When O₄VZn₂ (Imma) is calculated with r2SCAN+U, the bulk modulus B is 182 GPa.
When Rb₃VO₄ (rubidium orthovanadate) (Pnma) is calculated with r2SCAN meta-GGA, the atomic volume is 20.5 Å^3/atom.
When La6As2Te3Se (C2/m) is calculated with r2SCAN+rVV10, the bulk modulus B is 66 GPa.
We ran r2SCAN meta-GGA on Cs3Ga13As10 (R-3) and found that its E_f is -0.41 eV per atom.
When Ni5Zn3In2 (C2/m) is calculated with r2SCAN meta-GGA, the density is 9.15 g/cc, the formation energy with respect to competing phases is 78 meV/atom, the cohesion energy is 3.41 eV per atom and the N(E_F) is 0.47 per eV per atom.
We ran r2SCAN meta-GGA on the (0 2 3) facet of O₅Sc₂Ti (Cmc2₁) and found that its E_surf is 1.05 J/m².
When KBa3SrSiS4 (I-4) is calculated with r2SCAN meta-GGA, the atomic volume is 33.0 Å^3/atom.
We ran r2SCAN meta-GGA on Ir3ZnGa2 (P-3m1) and found that its density is 15.82 g/cc, its formation energy with respect to competing phases is -10 meV/atom, its cohesion energy is 5.20 eV per atom and its N(E_F) is 0.17 per eV per atom.
When the (10-2) surface of Ac2MgHfTe6 (P21/c) is calculated with r2SCAN+rVV10, the E_surf is 0.59 J/m².
When BaSc22C17 (P-1) is calculated with r2SCAN meta-GGA, the E_f is -0.53 eV per atom.
When FeScSi₂ (Pbam) is calculated with r2SCAN meta-GGA, the maximum local magnetic moment is 1.88 μB, the magnetisation μ_0M is 0.00 T, the magnitude of the spin polarization at the Fermi level is 0.00 % and the magnetic energy difference ΔE = E_other − E_FM (lowest-energy other order) is -15 meV per magnetic atom.
We ran G0W0 with spin-orbit coupling on Cd₂HgRb₂Te₄ (I222) and found that its computed VBM–CBM gap is 2.17 eV.
We ran r2SCAN+rVV10 on Be₃CdHg₂Te₈Zn₂ (P4̄) and found that its shear elastic modulus is 24 GPa and its elastic modulus (E) is 63 GPa.
We ran r2SCANh on a neutral vacancy on the S sublattice in Li₂Mo₃S₄ (P1) and found that its vacancy-induced Δμ_tot is 0.00 μB.
When C₃GaLi₃ (P3̄m1) is calculated with r2SCAN+rVV10, the net magnetic moment μ is 0.05 μ_B/atom.
We ran r2SCAN+rVV10 on the (0 0 1) facet of Ga₂KPt (P2₁/c) and found that its E_surf is 0.57 J/m².
We ran r2SCAN+rVV10 on Cu₄MgO₅ (I4/m) and found that its E_f is -1.12 eV per atom.
When an interstitial H atom in Be₂HgTe₃ (Cc) is calculated with r2SCAN+rVV10, against HSE06's band edges, the depth of the deepest CTL from the closest band edge is 0.73 eV, the depth of the donor charge transition level from the CBM is 1.39 eV, the E_A − E_V is 0.73 eV and the defect formation energy of interstitial hydrogen in the +1 charge state for E_F at the top of the valence band is 1.25 eV.
When C₃Hf₂NNbSc (Pmma) is calculated with r2SCAN meta-GGA, the E_f is -1.24 eV per atom.
We ran r2SCAN+U on a neutral O vacancy in CaLa2Co2Si3O12 (I41/acd) (O-rich) and found that its formation energy is 6.22 eV.
When Ba₂AlTaO₆ (barium aluminum tantalate) (R3̄m) is calculated with HSE06 hybrid DFT, the computed direct band gap is 5.09 eV, the computed band gap including spin-orbit coupling is 5.06 eV, the density is 7.19 g/cc and the formation energy with respect to competing phases is 50 meV/atom.
When La₂MnO₆Ta (P2₁/c) is calculated with r2SCAN meta-GGA, the density is 7.63 g/cc, the formation energy with respect to competing phases is 111 meV/atom and the cohesion energy is 6.75 eV per atom.
When wurtz-kesterite Ag₂S₄SiZn is calculated with the study of doping limits (r2SCAN, against HSE06's band edges), the p-type Fermi level limit above E_v is 0.30 eV, the n-type Fermi-level limit below E_C is 1.17 eV and the lesser of the p-type doping limit above E_V and the n-type doping limit below E_C is 0.30 eV.
When Co₂Ga₅Sr (Immm) is calculated with r2SCAN meta-GGA, the shear elastic modulus is 43 GPa and the elastic modulus (E) is 105 GPa.
When Ag₄GdIr₃O₃₂S₈ (C2/m) is calculated with HSEsol (remark: the magnetic order is undecided), the net magnetic moment μ is 0.15 μ_B/atom.
When the (1 0 1) facet of AgBaNaO₄Si (P4̄2c) (slab: large) is calculated with the study of adsorption in HSE06+D4 (starting from r2SCAN's structures), the ΔE_ads(CO) at the HSE06-D4 level is -1.50 eV.
We ran DFT (PBEsol) on the (1 1 3) facet of AlGeNi₄Zn₂ (P4/mmm) (treated as non-magnetic) and found that its work function is 4.69 eV.
We ran r2SCAN meta-GGA on the (21-30) surface of MgSnTaS6 (P312) (remark: perhaps lowered by a distortion) and found that its E_surf is 0.10 J/m².
When CoCu₆Sb₂Sn₆ (P3̄m1) is calculated with r2SCAN meta-GGA, the atomic volume is 19.2 Å^3/atom.
We ran r2SCAN+rVV10 on SnSO4 (Pnma) and found that its atomic volume is 13.8 Å^3/atom. Experiment gives it a volume of 13.87 Å³/atom (diffraction).
We ran r2SCAN+rVV10 on the (1 2 1) facet of orthorhombic antiperovskite OSiSr₃ and found that its E_surf is 0.81 J/m².
We ran r2SCAN+rVV10 on CsLi₂Sb (P3̄m1) and found that its bulk modulus B is 13 GPa.